Simulation summary

compound, symmetry, system, method, remark, E_vac − EF [eV], experiment
PbSnTe2, -, "(110)-oriented slab, ≈10-Å-thick layer, film plane {100} in the underlying cubic frame, outermost Sn exchanged for Zn", DFT (LDA), -, 5.08, -
rhodium, -, "(311)-oriented slab, thickness ~11 Å, Ru replacing the outermost Rh atoms", DFT-PBEsol, -, 4.81, -
Fe2SeTe, P4/nmm, "two-dimensional (2D) nanosheet, 1-layer", PBE+D3(BJ), doubtful, 4.18, -
Hf4N3, I4/mmm, "(100) surface plane, 6.8-Å-thick slab", DFT-PBEsol, -, 2.45, -
Al6CoNiRu, P3m1, "(11-20) surface plane, 8.1-Å-thick slab", DFT-PBEsol, -, 4.54, -
Co2FeP2W, Pmn21, "(100) surface plane, 5.4-Å-thick slab", DFT-PBE, -, 4.47, -
B2CoNi, Pmn21, "(100) surface plane, 4.5-Å-thick slab", DFT-PBEsol, -, 5.34, -
molybdenum mononitride, -, "(11-20)-oriented slab, thickness ~9 Å, Nb replacing the outermost Mo atoms", DFT-PBEsol, -, 4.03, -
MnP-type IrSi, Pnma, "(100) surface, 5.5 Å film", rev-vdW-DF2, -, 5.41, IrSi (Pnma): work function = 5.08 eV (photoemission in UHV)
CMoW, P3m1, "(11-20) surface plane, 4.6-Å-thick slab", DFT-PBEsol, -, 4.18, -
Sc2Pt3Si2, -, "(010) film, about 9 Å thick, with Zr for the outermost Sc", DFT-PBE, -, 4.07, -
MnP-type PdSi, Pnma, "(100) surface, 8.3 Å film", DFT-r2SCAN, -, 4.94, -